WMoSe4 (space group Pmmn), sheet, 1 layer by HSEsol -> IP 5.7 eV
perovskite MgGeO3 (space group Pnma), (001) surface, 9.9 Å film by DFT-PBEsol -> IP 6.8 eV
monoclinic GeSi₂N₄(010) slab (space group P2₁/m), 7.4 Å film by HSE06@PBE -> IP 6.7 eV
rhombohedral Sb2Se3 (space group R-3m), sheet, 1 layer by r2SCAN+rVV10 -> IP 5.6 eV; vs experimental value: Sb2Se3 (orthorhombic, Pbnm setting, Pnma): ionisation energy 5.13 eV ((100) face, XPS valence band edge and secondary electron cut-off)
trigonal InGaBP₃(112̄0) slab (space group P3m1), 7.5 Å film by DFT-PBEsol -> IP 5.1 eV
orthorhombic PbHfS₃(010) slab (space group Pnma), 5.7 Å film by DFT-PBE -> IP 5.7 eV
zinc-blende SiGe(110) slab, 9.9 Å film, hydrogen-capped by DFT-HSE06 -> IP 5.0 eV
Cd₂SbPS₆, nanosheet by DFT-PBEsol (remark: doubtful) -> IP 6.1 eV
SnGe (space group P63mc), (10-10) surface, 7.4 Å film, hydrogen-capped by DFT (LDA) -> IP 4.6 eV
monoclinic Al₂PSb(010) slab (space group Cm), 6.2 Å film by DFT (LDA) -> IP 5.3 eV
orthorhombic In₂SeS(100) slab (space group Pmn2₁), 4.1 Å film by HSE06@PBE -> IP 6.1 eV
alpha-PbF2 (space group Pnma), (010) surface, 7.7 Å film by DFT-PBEsol -> IP 6.6 eV
Li2BiNbO6 (space group R-3), (11-20) surface, 10.5 Å film by HSE06@PBE -> IP 8.4 eV
InGaZnO4 (space group R3m), (11-20) surface, 6.6 Å film by vdW-DF-cx -> IP 6.4 eV
orthorhombic HfVO₄(100) slab (space group Cmmm), 6.5 Å film by DFT-PBEsol -> IP 6.1 eV
Sc₂SeS₂, nanosheet by HSE03 -> IP 6.9 eV
B1 YN(001) slab, 7.4 Å film by WC -> IP 2.9 eV
zinc-blende ZnS(110) slab, 7.6 Å film by PBE0@PBE -> IP 7.3 eV; vs experimental value: ionisation energy 7.5 eV ((110) face, photoemission)
orthorhombic Na₃Ag₂F₅(010) slab (space group Immm), 4.9 Å film by HSE06@PBE -> IP 6.8 eV
SnGeSSe (space group Pm), sheet, 2 layers by rev-vdW-DF2 (remark: doubtful) -> IP 5.1 eV
orthorhombic BeZn₂S₂Se(010) slab (space group Imm2), 11.1 Å film by revPBE+D3(BJ) -> IP 5.7 eV
tetragonal Rb₂SiBrI₅(100) slab (space group I4mm), 15.8 Å film by DFT-PBEsol -> IP 5.6 eV
LT-TiPtGe(110) slab, 4.2 Å film by DFT-HSE06 (remark: doubtful: the step to a band edge, which was taken from another method's bands, may not hold here) -> IP 4.4 eV
wurtzite CdSe(101̄0) slab (space group P6₃mc), 3.7 Å film by HSE06@PBE -> IP 6.1 eV; vs experimental value: CdSe (wurtzite, P63mc): ionisation energy 6.5 eV